DFT results

HSE06 hybrid DFT run on V₈CrMo₃ (C2/m, monoclinic) finished: calculated band gap = 0.0 eV
PBEsol+D3(BJ) run on lithium oxide (Pnma, orthorhombic), +1.5% uniaxial strain parallel to [001] finished: calculated band gap = 5.5 eV; vs experimental value: unstrained Li2O (Fm-3m): optical gap = 6.6 eV (optical absorption)
HSE06 hybrid DFT run on BaBi₂HfO₆ (R3, rhombohedral), constrained to the SrBi₂HfO₆ lattice finished: calculated band gap = 4.1 eV
r2SCAN-L run on elpasolite Cs₂KGaF₆ finished: calculated band gap = 6.7 eV